Crystal	Space group	Case	Method	Result	measured
GeSi₅	Cmc2₁, no. 36	Al-on-Si substitution (Al_Si) (site 1 of 5), 1 in 30	r2SCAN meta-GGA	lattice constant a 3.823 Å; lattice constant b 10.83 Å; lattice constant c 12.81 Å; mean distance from the doped site to its 4 nearest neighbours 2.463 Å; change in volume per atom 0.343 %	-
AlMoB	C2/c, no. 15	vanadium-on-Mo substitution, 1 in 10	r2SCAN meta-GGA	lattice constant a 3.194 Å; lattice constant b 13.97 Å; lattice constant c 3.091 Å; mean distance from the doped site to its 6 nearest neighbours 2.300 Å; change in volume per atom -0.596 %	-
TaScO₄	I4̄m2, no. 119	N-on-O substitution (N_O) (next to 1 Sc and 2 Ta), 1 in 20	DFT (PBEsol)	lattice constant a 3.935 Å; lattice constant c 10.17 Å; mean distance from the doped site to its 3 nearest neighbours 2.110 Å; change in volume per atom 0.526 %	-
orthorhombic Sb2Se3	Pnma	-	r2SCAN+D3(BJ)	lattice constant a 12.03 Å; lattice constant b 3.987 Å; lattice constant c 11.55 Å	a = 11.741, b = 3.962, c = 11.585 Å (orthorhombic, 40 K, Pnma setting, powder XRD, on the paper's own axes)
beta-AlNi	-	Sn-on-Al substitution (Sn_Al), 1 in 16	DFT (PBEsol)	lattice constant a 2.880 Å; mean distance from the doped site to its 8 nearest neighbours 2.557 Å; change in volume per atom 1.909 %	-
chalcopyrite ZnGeAs2	I-42d	Si substituting for As, under +3% of biaxial strain in the (001) plane, 1 in 16	DFT (PBEsol)	lattice constant a 5.829 Å; lattice constant c 10.82 Å; mean distance from the doped site to its 4 nearest neighbours 2.409 Å; change in volume per atom -0.261 %	-
InHf	Pnma, no. 62	-	DFT (PBEsol)	lattice constant a 7.536 Å; lattice constant b 4.086 Å; lattice constant c 5.687 Å; density 11.13 g/cm³; mean distance to the nearest neighbour 2.826 Å; shortest distance between two atoms 2.793 Å	-
ordered Ge₀.₅Si₂.₅N₄	Pm, no. 6	O-on-N substitution (O_N) (site 8 of 8), 1 in 16	DFT (PBE)	lattice constant a 7.738 Å; lattice constant b 2.968 Å; lattice constant c 7.789 Å; mean distance from the doped site to its 3 nearest neighbours 1.822 Å; change in volume per atom 1.341 %	-
AlIn₂ScN₄	Pmm2, no. 25	-	DFT (PBE)	lattice constant a 3.178 Å; lattice constant b 4.556 Å; lattice constant c 6.399 Å; density 6.408 g/cm³; mean distance to the nearest neighbour 2.184 Å; mean distance from Sc to its 6 nearest neighbours 2.238 Å	-
TiZrBa₂O₆	P4/mmm, no. 123	-	DFT (PBE)	lattice constant a 5.823 Å; lattice constant c 4.155 Å; density 6.009 g/cm³; mean distance to the nearest neighbour 2.203 Å; mean distance from Ba to its 12 nearest neighbours 2.921 Å	-
Ti₂HfBa₃O₉	Cmm2, no. 35	P-on-O substitution (P_O) (next to 2 Hf), 1 in 18	DFT (PBEsol)	lattice constant a 5.642 Å; lattice constant b 16.86 Å; lattice constant c 4.545 Å; mean distance from the doped site to its 2 nearest neighbours 2.492 Å; change in volume per atom 8.520 %	-
ordered In₀.₅Ga₀.₅S	P6̄m2, no. 187	Cd-on-In substitution (Cd_In), 25% Cd	PBE+D3(BJ)	lattice constant a 3.742 Å; lattice constant c 15.50 Å; mean distance from the doped site to its 4 nearest neighbours 2.547 Å; change in volume per atom -1.049 %	-
Mo₄SSe₃Te₄	P3m1, no. 156	-	r2SCAN+rVV10	lattice constant a 3.403 Å; lattice constant c 27.07 Å	-
SnGeSeTe	R3m, no. 160	-	r2SCAN meta-GGA	lattice constant a 4.206 Å; lattice constant c 22.06 Å; density 5.867 g/cm³; mean distance to the nearest neighbour 2.829 Å; shortest distance between two atoms 2.824 Å	-
1T-TiS2	P-3m1	Bi substituting for Ti, under +1% of biaxial strain in the (0001) plane, 1 in 9	rev-vdW-DF2	lattice constant a 3.417 Å; lattice constant c 5.711 Å; mean distance from the doped site to its 6 nearest neighbours 2.659 Å; change in volume per atom 1.521 %	-
HfSi2N4	Cc	C substituting for N (site 1 of 4), 1 in 16	DFT (PBE)	lattice constant a 6.291 Å; lattice constant b 9.771 Å; lattice constant c 5.681 Å; mean distance from the doped site to its 2 nearest neighbours 1.859 Å; change in volume per atom 1.236 %	-